Experimentally, GeO2 (P3121) has a volume of 13.54 Å³/atom (298 K, diffraction). When α-quartz GeO2 (space group P3121) is calculated with MACE-MPA-0+D3(BJ) (machine-learned potential), the volume is 13.8 Å³/atom.
When NbCu3 (space group I4/mmm) is calculated with DFT (LDA), the volume is 12.5 Å³/atom.
When RbNaCdF$_6$ (space group P312, no. 149) is calculated with SCAN+rVV10, the volume is 18.3 Å³/atom.
Measurements on unstrained W (Pm-3n) find a volume of 16.42 Å³/atom (diffraction). When β-tungsten (biaxial ε$_∥$ = -0.75%, (001) plane) is calculated with AM05, the volume is 15.5 Å³/atom.
When ordered Mg$_{0.75}$Zn$_{0.25}$O (space group Cmmm, no. 65) (biaxial ε$_∥$ = +1%, (001) plane) is calculated with DFT (LDA), the volume is 9.3 Å³/atom.
We ran SG4 on TiV$_5$Sb$_2$ (space group P$\bar{4}$m2, no. 115) and found that its volume is 14.9 Å³/atom.
When Cu3Zn (space group Pmm2) is calculated with MS-PBEl, the volume is 11.9 Å³/atom.
When TiIr$_5$P (space group P4/mmm, no. 123) is calculated with mBEEF, the volume is 13.9 Å³/atom.
We ran HISS on lanthanum orthoantimonate (space group I4$_1$/a, no. 88) and found that its volume is 14.1 Å³/atom.
When CsCl-type iron monosilicide (P = 12 GPa) is calculated with DFT-r2SCAN, the volume is 9.8 Å³/atom.
We ran DFT-HSE06 on Zr$_4$SiC$_2$S (space group P$\bar{6}$m2, no. 187) and found that its volume is 15.6 Å³/atom.
We ran DFT (LDA) on Mg2C3 (space group C2/m) (+1.5% biaxial strain in the (100) plane) and found that its volume is 10.6 Å³/atom.